HSE06+D3 run on C2BrNO (P-1), at 3 GPa finished: volume per atom = 16.0 Å³ per atom
PBEsol run on W1 Zr2 (#12) finished: volume per atom = 19.7 Å³ per atom
r2SCAN run on S1 Ti1 (#194), -3.6% uniaxial strain along [1-100] finished: a = 3.191 angstrom, unit-cell parameter c = 6.459 angstrom, crystallographic density Dx = 4.550 g/cm³, average distance from each atom to its closest neighbor = 2.452 angstrom, shortest S–neighbor distance in the first coordination shell = 2.452 angstrom, largest S–ligand distance in the first coordination shell = 2.476 angstrom [observed: unstrained S1 Ti1 (NiAs type, P63/mmc): a = 3.299, c = 6.38 Å; unstrained S1 Ti1 (P63/mmc): density 4.57 g/cm³ (x-ray)]
r2SCAN+D3(BJ) run on NaSnN (P63mc) finished: E_f = -0.27 eV/atom
rVV10 run on C2 Co1 N2 S2 (#12), at 2 GPa (remark: doubtful) finished: volume per atom = 14.4 Å³ per atom [observed: C2 Co1 N2 S2 (C2/m) at ambient pressure: volume 16.72 Å³/atom (300 K, diffraction)]
GLLB-SC run on Bi1 S2 Se1 Y1 (#10) (remark: doubtful) finished: hole conductivity effective mass (directional harmonic mean) = 1.275 m0
HSE06 run on Ba1 H1 Mg1 P1 (#186), -2% biaxial strain in the (0001) plane (remark: without LO-TO splitting) finished: highest Γ-point phonon frequency = 1191 1/cm
PBEsol+DMFT run on Al1 Cu1 Nb2 (#139) finished: highest long-lived on-site d-electron moment in the paramagnetic (PM) phase = 0.086 μB, largest instantaneous d-shell moment m_inst = 1.743 μB, quasiparticle mass enhancement 1/Z = 1.102
WC run on Cu, -1% uniaxial strain along [110] finished: calculated band gap = 0.00 eV [observed: unstrained Cu (Fm-3m): band gap 0 eV (a metal, no gap)]
M06-HF run on Cd1 Mg4 O6 Zn1 (#164), -2.4% uniaxial strain along [0001] finished: calculated band gap = 11.83 eV
r2SCAN run on In1 Lu7 O12 (#6), on the lattice of Sc7InO12 (remark: without LO-TO splitting) finished: highest Γ-point phonon frequency = 727 1/cm
HSE06 run on As2 La1 Mg2 (#164) finished: volume per atom = 24.0 Å³ per atom
HSE06 run on CaS3 (Aea2), on the lattice of SrS3 finished: lowest Γ-point phonon frequency excluding acoustic modes (imaginary reported as negative) = -53.16 1/cm
MN12-SX run on Al4 As1 P3 (#115), -1.6% uniaxial strain along [100] finished: calculated minimum vertical band gap = 2.179 eV
rev-vdW-DF2 run on TiSi3O8 (Pmmm) finished: calculated band gap = 1.07 eV
OFR2 run on Ag2 Au1 (#12) finished: near-Fermi-level density of states (DOS, window half-width ≈ 0.2 eV) = 0.257 states/eV per atom